L12 VPd3 by HSE (remark: not the ground state; doubtful) => bulk modulus B 163 GPa [measured: VPd3 (I4/mmm): bulk modulus = 180.3 GPa (ultrasonic sound velocities at 10 MHz)]
WRuN [C2/m] by GGA-PBEsol => bulk modulus B 361 GPa
BSiAsN4 [R3] by GGA-PBEsol => bulk modulus B 186 GPa
K2Bi2O5 [P1] by GGA-PBEsol => bulk modulus B 26 GPa
SrAu3Ga2 [P6/mmm] by GGA-PBEsol => bulk modulus B 90 GPa
MoNiCu [I4mm] by GGA-PBEsol => bulk modulus B 224 GPa
Sc4Bi3Te [Cmmm] by HSE => bulk modulus B 66 GPa
BaCa4Cd [P4/mmm] by PET-OMAD-S (machine-learned potential) => bulk modulus B 18 GPa
BeInAlSe3S [P1] by GGA-PBEsol => bulk modulus B 46 GPa
ordered CuAl0.5Ga0.5I4 [C2] by Hartree-Fock => bulk modulus B 4 GPa
Mg3CdO4 [Cmmm] by PET-OMat-S (machine-learned potential) => bulk modulus B 144 GPa
Ba2AgSbO6 [I4/m] by SevenNet-l3i5 (machine-learned potential) => bulk modulus B 91 GPa
MgNbRh2 [P4/mmm] by r²SCAN => bulk modulus B 140 GPa
Ba3InO5 [I4/mcm] by GGA-PBEsol => bulk modulus B 70 GPa
Ca2RhAuN [P4/mmm] by GGA-PBEsol => bulk modulus B 90 GPa
Sc3LiAl2 [P4/mmm] by SevenNet-l3i5 (machine-learned potential) => bulk modulus B 59 GPa
MgLa2SiO6 [R-3] by GGA-PBEsol => bulk modulus B 176 GPa
TiV5Sn2 [P-4m2] by PET-OMat-S (machine-learned potential) => bulk modulus B 131 GPa
ordered Ga0.5Al1.5PBi [R3m] by N12 => bulk modulus B 56 GPa
MgYZn2Ga [I-4m2] by GGA-PBEsol => bulk modulus B 73 GPa
AgGa2SbTe2 [I-4m2] by GGA-PBEsol => bulk modulus B 49 GPa
ordered Cd0.75Hg0.25Se0.25Te0.75 [Amm2] by GGA-PBEsol => bulk modulus B 49 GPa
ordered HfSi0.5Ge1.5N4 [C2/m] by SevenNet-l3i5 (machine-learned potential) => bulk modulus B 191 GPa
NaCaTeI [R3m] by PET-OMAD-S (machine-learned potential) => bulk modulus B 19 GPa
Rb2LuGaBrCl5 [P1] by GGA-PBEsol => bulk modulus B 19 GPa
AuGaSn [F-43m] by SevenNet-l3i5 (machine-learned potential) => bulk modulus B 65 GPa
HfTi4VN6 [P4/mmm] by GGA-PBEsol => bulk modulus B 293 GPa
KCaP [P4/nmm] by GGA-PBEsol => bulk modulus B 34 GPa
Ba2AuSi [R3m] by GGA-PBEsol => bulk modulus B 16 GPa
Co5Al4Ge [P4/mmm] by GGA-PBEsol => bulk modulus B 192 GPa
La2Pd3 [Immm] by MACE-MPA-0 (machine-learned potential) => bulk modulus B 62 GPa
VMnAl [I4mm] by HISS => bulk modulus B 198 GPa